DFT results

Calculations on cubic AlCaF6 (space group Fm-3m) with PET-MAD-S 1.6 (machine-learned potential) yield a compression modulus of 65 GPa.
Calculations on tetragonal AlPt12Cr3 (space group P4/mmm) with DFT (PBEsol) yield a net magnetization of 0.48 Bohr magnetons per atom.
Calculations on tetragonal AlOs4 (space group I4/m) with WC yield an average DOS within approximately ±0.2 eV of the Fermi level of 0.921 states/eV per atom.
Calculations on rhombohedral CdSrS2O8 (space group R-3) with DFT (PBEsol) yield a single-crystal elastic constant C33 of 74.21 GPa, a single-crystal elastic constant C44 of 36.11 GPa, a ν (Hill average) of 0.298, a longitudinal sound speed in the polycrystalline material of 4.812 km s⁻¹, a transverse acoustic velocity vT in polycrystalline form of 2.583 km s⁻¹ and a Debye temperature from elastic constants of 370.2 K.
With DFT (r2SCAN), we obtain for orthorhombic Al4Ni2RuPt (space group Amm2) a volumetric mass density of 8.456 g/cc, an average distance from each atom to its closest neighbor of 2.530 Å, a lattice parameter a of 3.023 Å, a lattice constant b of 5.763 Å, a unit-cell edge length c of 11.76 Å and an avg. NN distance at the Ru site (8 neighbors) of 2.544 Å.
With MS2, we obtain for rhombohedral TlOsBr6 (space group R-3m) a maximum spin magnetic moment on a single atom of 1.870 Bohr magnetons.
Calculations on cubic Tl3Er (space group Pm-3m) with DFT (PBEsol) yield a volumetric mass density of 12.45 g/cc, an average distance from each atom to its closest neighbor of 3.326 Å, a lattice parameter a of 4.704 Å and an avg. NN distance at the Er site (12 neighbors) of 3.326 Å. When it is measured, a = 4.661 Å (diffraction).
With HSE06+D3(BJ), we obtain for C22H32S4 (space group P-1) a CBM effective mass of 2.34 m_e.
Calculations on C14H8Se2 (space group P21/c) (+1% biaxial strain in the (100) plane) with optB86b-vdW yield a theoretical minimum direct energy gap of 2.351 eV.
With AM05, we obtain for rhombohedral Pd4Pt3 (space group R3) (at the lattice parameters of Pt3Ni4) an average DOS within approximately ±0.2 eV of the Fermi level of 1.567 states/eV per atom.
With DFT (r2SCAN), we obtain for monoclinic VF4 (vanadium tetrafluoride) (space group P2_1/c) (magnetic ordering: ferromagnetic) a maximum spin magnetic moment on a single atom of 1.003 Bohr magnetons.
With DFT (PBEsol), we obtain for stillwellite-type lead borophosphate a heat of formation of -2.14 eV/atom.
With mBEEF, we obtain for cubic Laves phase lanthanum dialuminide a V/N of 21.9 Å^3/atom.
Calculations on monoclinic C6H4Br2O2Se (space group Pc) (at p = 0.5 GPa) with DD-r2SCANH yield a theoretical bandgap energy of 5.23 eV.
Calculations on tetragonal PuNTe (space group P4/nmm) (biaxially strained by +3% in the (001) plane) with PBEsol+SOC yield an average DOS within approximately ±0.2 eV of the Fermi level of 1.792 states/eV per atom, a maximum spin magnetic moment on a single atom of 3.520 Bohr magnetons and a highest atom-resolved orbital moment mL in absolute value of 1.446 Bohr magnetons.
Calculations on trigonal PbInScCl6 (space group P312) (at the lattice parameters of ScInPbBr6) with DFT (PBEsol) yield a theoretical bandgap energy of 3.31 eV.
Calculations on rhombohedral CdHgSeTe (space group R3m) with DFT (PBEsol) yield a V/N of 31.6 Å^3/atom.
With SevenNet-l3i5 (machine-learned potential), we obtain for GdPd2Al3 (space group P6/mmm) a V/N of 18.0 Å^3/atom. In experiments on it, the volume is 17.60 Å³/atom (diffraction).
With DFT (r2SCAN), we obtain for Sc2In3BN6 (space group P3m1) a V/N of 11.1 Å^3/atom.
Calculations on rhombohedral Ni9Y2Mg (space group R3m) (biaxially strained by -0.75% in the (10-10) plane) with DFT (r2SCAN) yield an average DOS within approximately ±0.4 eV of the Fermi level of 0.819 states/eV per atom, a near-EF spin polarization of -39.36 % and a maximum spin magnetic moment on a single atom of 0.410 Bohr magnetons.
With DFT (PBEsol), we obtain for orthorhombic Pd4Ti3Si4 (space group Immm) a heat of formation of -0.79 eV/atom.
With rev-vdW-DF2, we obtain for tetragonal Ag3ZnCu2Lu6 (space group I4mm) an average DOS within approximately ±0.4 eV of the Fermi level of 0.649 states/eV per atom.
Calculations on ZrSn2S4Se2 (space group C2/m) with HSE06+D3 yield a shortest S nearest-neighbour distance of 2.561 Å and a longest S bond length in the first coordination shell of 2.595 Å.
Calculations on MnFe8Pd2Ni (space group Pmm2) with DFT (r2SCAN) yield a net magnetization of 2.25 Bohr magnetons per atom.
With DFT (r2SCAN), we obtain for AgAlSe2 (space group P-4m2) (+3% biaxial strain in the (001) plane) an onset of the high-absorption region (α ≥ 10/μm) of 2.958 eV, a R(589 nm) of 21.48 %, an index of refraction n for 589 nm light of 2.715, a k (589 nm) of 0.169, an index of refraction n for 193 nm light of 2.255 and a k (193 nm) of 1.877. When unstrained AgAlSe2 (chalcopyrite, I-42d) is measured, the refractive index is 2.47.
With mBEEF, we obtain for YAlTa2O8 (space group I-4) a theoretical minimum direct energy gap of 3.773 eV.
Calculations on Hf3Zr2TaN6 (space group P3m1) with SOGGA11 yield an average DOS within approximately ±0.4 eV of the Fermi level of 0.270 states/eV per atom.
With MACE-MPA-0 (machine-learned potential), we obtain for orthorhombic Cu2V (space group Cmcm) a heat of formation of 0.14 eV/atom.
Calculations on orthorhombic Cd2Mg2Cs4Sb3As (space group Fmm2) (at p = 2 GPa) with DFT (r2SCAN) yield a CBM effective mass of 0.23 m_e.
Calculations on cubic Zn6FePtBa2 (space group Fm-3m) (at p = 4 GPa) with DFT (r2SCAN) yield an average DOS within approximately ±0.2 eV of the Fermi level of 0.466 states/eV per atom.
Calculations on monoclinic HgLi2SiSe3Te (space group Cm) with rMS-RPBEl yield a mh* (harmonic average over directions) of 0.895 m_e.
With DFT (r2SCAN), we obtain for monoclinic AuPtBa4 (space group C2/m) a lattice parameter a of 17.26 Å, a lattice constant b of 4.651 Å, a unit-cell edge length c of 8.123 Å, a volumetric mass density of 5.405 g/cc, an average distance from each atom to its closest neighbor of 3.152 Å and a ∠(a, c) of the conventional cell of 117.5 deg.